{"formula": "Ba3Bi2TeO9", "sg": "P-3c1", "xc": "B3LYP", "calculated least direct gap [eV]": 3.77}
{"formula": "orthorhombic LiGaSe2", "xc": "r²SCAN", "calculated band gap [eV]": 2.7, "measured": "band gap 3.13 eV (295 K, optical transmittance)"}